Calculated properties

crystal	symmetry	system	theory	remark	result	experiment
Ba2 Ca1 O6 Se1	No. 225	-	DFT-PBEsol	-	volume 13.6 Å³/atom	-
ordered AlAs0.2Sb0.8	No. 160	-2.4% equibiaxial strain in (0001)	DFT-HSE06	-	calculated band gap 1.19 eV	-
La1 Pt2 Sc1	No. 38	-	PET-MAD-S 1.6 (machine-learned potential)	-	lowest optical phonon at the zone centre (negative if imaginary) 54.33 cm⁻¹	-
Ag1 Al4 Mg1	No. 12	+1.6% equibiaxial strain in (001)	mBEEF	doubtful	energy relative to the unstrained cell 1.927 meV/atom	-
Cd4 S5 Te2 Zn3	No. 160	-1% equibiaxial strain in (0001)	r²SCAN+rVV10	-	calculated band gap 0.00 eV	-
C1 N3 Ti4	No. 164	-	r²SCAN+SOC	-	volume 9.7 Å³/atom	-
Ga3 Rh3 Ti3 V2 W1	No. 44	-	DFT-PBEsol	-	energy of mixing from TiVRhGa and TiWRhGa in the F-43m structure 5.498 meV/atom; Poisson's ratio (Hill average) 0.311; longitudinal speed of sound in a polycrystal 5.668 km/s; transverse speed of sound in a polycrystal 2.967 km/s; elastic Debye temperature 407.1 K	-
Ca1 Ni2 P4	No. 139	-	DFT-PBEsol	-	bulk modulus 118 GPa	-
half-Heusler ZrRhSb	-	-	DFT-r2SCAN	without LO-TO splitting	highest zone-center phonon frequency 207 cm-1	-
CsAlTe2	C2	on the lattice of CsGaTe2	DFT-HSE06	-	calculated band gap 2.97 eV	-
TiTe2	Fd-3m	-	DFT-r2SCAN	-	volume 28.5 Å³/atom	TiTe2 (P-3m1): volume = 26.76 Å³/atom (diffraction)
ordered Cd0.6Zn0.4Te	No. 160	ε_[11-20] = -1.5%, uniaxial	DFT-HSE06	-	calculated band gap 1.54 eV	Cd0.6Zn0.4Te (alloy, F-43m): band gap = 1.84 eV (film, 4.5 K, exciton photoluminescence plus binding energy)
ordered BeZn0.5Hg0.5S2	No. 111	-0.5% equibiaxial strain in (001)	PET-OMAD-S (machine-learned potential)	-	energy relative to the unstrained cell 0.259 meV/atom; mean in-plane stress, positive in tension -0.492 GPa	-
Gd1 H1 S1	No. 194	-	MVS	-	net magnetic moment 2.33 μB/atom	-
Ta1 Ti1 W2	No. 225	-	DFT (LDA)	-	density of states within about 0.2 eV of the Fermi level 1.085 states/eV per atom; mean Fermi velocity 5.692 10⁵ m/s	-
Cd1 Na1 P1	No. 216	-	DFT-PBEsol	-	shear modulus (Hill average) 29.75 GPa; Young's modulus (Hill average) 74.60 GPa; elastic constant C11 96.39 GPa; elastic constant C12 27.53 GPa; elastic constant C44 26.99 GPa; Poisson's ratio (Hill average) 0.254	-
Br6 P1 Rb1	No. 12	-	TPSSh	-	calculated band gap 1.38 eV	-
Co1 Mo1 Ru4	No. 146	-	DFT-HSE06	-	volume 13.1 Å³/atom	-
magnesite (magnesium carbonate)	-	at a pressure of 15 GPa	PET-OMAD-S (machine-learned potential)	-	elastic constant C44 80.49 GPa; Poisson's ratio (Hill average) 0.287; longitudinal speed of sound in a polycrystal 9.428 km/s; transverse speed of sound in a polycrystal 5.156 km/s; elastic Debye temperature 843.7 K	MgCO3 (R-3c) at ambient pressure: Poisson's ratio = 0.25, Debye temperature = 746.8 K (single crystal, 298 K, from elastic constants, Hill average from single-crystal elastic constants, ultrasonic pulse); MgCO3 (magnesite, R-3c) at ambient pressure: C44 = 54.8 GPa (298 K), longitudinal speed of sound = 8.2 km/s, transverse speed of sound = 4.75 km/s
Ir1 Ni1 W2	No. 123	-	revTPSS	-	volume 13.8 Å³/atom	-
PdPbF6	R-3m	-	PET-MAD-S 1.6 (machine-learned potential)	-	volume 13.4 Å³/atom	-
Y2CuAgC	P4/mmm	-	DFT-HSE06	-	density of states within about 0.4 eV of the Fermi level 0.522 states/eV per atom	-
NaLa2TaO6	P21/c	-2.4% biaxial strain in the (010) plane	DFT-HSE06	-	calculated band gap 5.61 eV	-
F2 H4 P2 Sn1	No. 12	-2% equibiaxial strain in (001)	DD-PBE0	-	calculated band gap 2.97 eV	-